Simulation summary

AlInSi2O6 [P312, #149]
functional: HSE03
calculated smallest valence-to-conduction band gap at the same k-point: 1.791 eV
hole effective mass (harmonic mean over directions): 5.158 mₑ

yttrium gallium oxide Y3GaO6 [Cmc21, #36]
functional: mBJ
calculated smallest valence-to-conduction band gap at the same k-point: 6.066 eV
observed: band gap = 5.49 eV (powder, UV-visible absorption)

AgBC4P4 [P-43m, #215]
functional: DFT-HSE06
calculated smallest valence-to-conduction band gap at the same k-point: 4.126 eV
median optical excitation energy: 6.053 eV

3R-GaSe
functional: TASK
calculated smallest valence-to-conduction band gap at the same k-point: 2.315 eV
observed: band gap = 2.1 eV (Photoluminescence)

PtHgF6 [R-3], +0.8% uniaxial strain along [0001]
functional: DFT-r2SCAN
calculated smallest valence-to-conduction band gap at the same k-point: 2.263 eV

SrBa3Ti4O12 [Amm2]
functional: rSCAN
calculated smallest valence-to-conduction band gap at the same k-point: 2.218 eV

Na3TaSeTe3 [R3m]
functional: MVS
calculated smallest valence-to-conduction band gap at the same k-point: 1.419 eV

bromoform (CHBr3) [P63], at 3 GPa
functional: r2SCAN+D3(BJ)
calculated smallest valence-to-conduction band gap at the same k-point: 3.725 eV

magnesium mercury tin arsenide MgHgSn2As4 [I-4, #82]
functional: r2SCAN50
calculated smallest valence-to-conduction band gap at the same k-point: 2.637 eV

normal spinel Mg2SnO4 [Fd-3m, #227]
functional: DFT-HSE06
calculated smallest valence-to-conduction band gap at the same k-point: 3.749 eV
hole effective mass (harmonic mean over directions): 0.838 mₑ

indium gallium aluminum nitride InGa3Al4N8 [P3m1, #156], +2.25% axial strain in the [0001] direction
functional: DD-RSH-CAM
calculated smallest valence-to-conduction band gap at the same k-point: 2.801 eV

Pb4GeS5 [I4, #79], biaxially strained by -0.8% in the (001) plane
functional: DFT-r2SCAN
calculated smallest valence-to-conduction band gap at the same k-point: 0.830 eV

hafnium ruthenium bromide HfRuBr6 [P-31m, #162], cell parameters taken from HfRuI6
functional: TASK
calculated smallest valence-to-conduction band gap at the same k-point: 2.001 eV

lithium gold iodide Li3AuI4 [Amm2, #38]
functional: DFT-HSE06
calculated smallest valence-to-conduction band gap at the same k-point: 2.711 eV
hole effective mass (harmonic mean over directions): 0.700 mₑ

Al2In4SbPAs4 [Cm, #8]
functional: DFT-HSE06
calculated smallest valence-to-conduction band gap at the same k-point: 0.965 eV
hole effective mass (harmonic mean over directions): 0.164 mₑ

Ca3Bi2 intermetallic [R-3c, #167], cell parameters taken from Sr3Bi2
functional: DFT-r2SCAN
calculated smallest valence-to-conduction band gap at the same k-point: 0.822 eV

C4H3F2N [Pbca], at 1 GPa
functional: vdW-DF3-opt1
calculated smallest valence-to-conduction band gap at the same k-point: 3.075 eV

SbNO [I212121, #24], -3% axial strain in the [001] direction
functional: AM05
calculated smallest valence-to-conduction band gap at the same k-point: 1.635 eV

tantalum niobium oxide TaNbO5 [Pm, #6], under 10 GPa pressure
functional: HSE06@PBE
calculated smallest valence-to-conduction band gap at the same k-point: 5.115 eV

lithium silver lutetium sulfide Li3AgLu4S8 [P-3m1, #164]
functional: DFT-HSE06
calculated smallest valence-to-conduction band gap at the same k-point: 2.534 eV
median optical excitation energy: 7.130 eV

NaInSbH [P63mc, #186]
functional: DFT-HSE06
calculated smallest valence-to-conduction band gap at the same k-point: 1.489 eV

Ag3AsO3 [R3c, #161]
functional: DFT-PBEsol
calculated smallest valence-to-conduction band gap at the same k-point: 2.142 eV

CdHg3Mg4S2Se6 [Cm, #8], +1% axial strain in the [010] direction
functional: N12-SX
calculated smallest valence-to-conduction band gap at the same k-point: 1.147 eV

MgSnC2N4 [R-3m, #166]
functional: DFT-HSE06
calculated smallest valence-to-conduction band gap at the same k-point: 2.911 eV
hole effective mass (harmonic mean over directions): 3.345 mₑ